ordered Hf₂TiSi₀.₅Ge₁.₅ (Amm2) by HSE06 → calculated energy gap 0.00 eV
TiReTe₄ (P-3m1) by rev-vdW-DF2 → calculated energy gap 0.00 eV
Pd₂B (I4/mcm) by revTPSS → density of states N(E) averaged over approximately E_F ± 0.4 eV 0.387 states/eV per atom
C₆H₁₀O₆ (C2), at 2 GPa by r²SCAN (remark: doubtful) → reciprocal of the direction-averaged inverse hole effective mass 2.522 m₀
Y₂PtZn (P4/mmm) by HISS → calculated energy gap 0.00 eV
ordered PtSSe₀.₅Te₀.₅ (P1), P1 order with 50% unlike pairs by PET-OMAD-S (machine-learned potential) (remark: doubtful: it includes the strain energy of another functional's geometry) → formation energy from the elements -0.37 eV atom⁻¹
Ti4Mo3 (Cm), at 5 GPa by r2SCAN+D3(BJ) → density of states N(E) averaged over approximately E_F ± 0.2 eV 1.066 states/eV per atom
Ti₂NbGe₂ (P4/mbm) by MACE-MPA-0 (machine-learned potential) → modulus of rigidity (Hill average) 90.84 GPa, Young's modulus (Voigt–Reuss–Hill average) 228.6 GPa, C11 306.9 GPa, C12 107.0 GPa, C13 100.3 GPa, C33 213.2 GPa
FePd₄Zn (P4/mmm), +3.6% shear strain between [110] and [001] by PBEsol (remark: not the ground state) → magnetic moment per atom 0.00 μ_B/atom
RbLaS₂ (R-3m) by r²SCAN → reciprocal of the direction-averaged inverse hole effective mass 0.832 m₀, modulus of rigidity (Hill average) 23.46 GPa, Young's modulus (Voigt–Reuss–Hill average) 58.93 GPa, C11 80.61 GPa, C12 24.98 GPa
LaSc₃As₄Se₄ (Pm), +2.25% biaxial strain in the (010) plane by HSE06 → longest Se bond length in the first coordination shell 3.473 angstrom, strain component in the direction normal to (010) -1.433 %
MnFeO₂F₂ (Pmc2₁) by PBE+U → a-axis lattice constant 3.209 angstrom, unit cell dimension b 6.568 angstrom, unit cell dimension c 6.438 angstrom
RuIrNi₃Al₅ (P4mm) by BLYP → calculated energy gap 0.00 eV
MgPbSe₂ (I-42d) by LDA (remark: without LO-TO splitting) → highest optical phonon frequency at Γ 281 cm^-1
La₂Ni₃ (Cmce) by PBEsol → volume 18.4 Å^3/atom; vs experimental value: volume = 19.68 Å³/atom (diffraction)
Lu₂SnO (P4/nmm) by OFR2 (remark: doubtful: it includes the strain energy of another functional's geometry) → formation energy from the elements -1.91 eV atom⁻¹
CoGe₂ (P4₂/mnm) by PBEsol+DMFT → calculated energy gap 0.00 eV; vs experimental value: CoGe2 (phase not stated): band gap = 0 eV (metallic, no gap)
CuGaSiTe4 (I-4) by HSE06 → bulk modulus 32 GPa
Co2NiAl5 (R-3m) by PBEsol → magnetic moment per atom 0.39 μ_B/atom
La2Pd4GaAl3 (P-4m2) by MS-PBEl → volume 19.6 Å^3/atom
Li₂HgGeS₂Se₂ (Fmm2), +2% biaxial strain in the (001) plane, other dimensions held by WC (remark: doubtful) → reciprocal of the direction-averaged inverse hole effective mass 1.073 m₀
vacancy-ordered double perovskite Cs2SnBr6 (Fm-3m) by DD-PBE0 → calculated minimum direct band gap 3.691 eV
RbBaP (F-43m) by WC → median optical transition energy 3.247 eV
Sc2Ti2Ir3 (R-3m), +3% uniaxial strain along [1-100] by PET-MAD-S 1.6 (machine-learned potential) → energy relative to the unstrained structure 7.628 meV atom⁻¹, uniaxial stress (+ tensile, − compressive) 4.463 GPa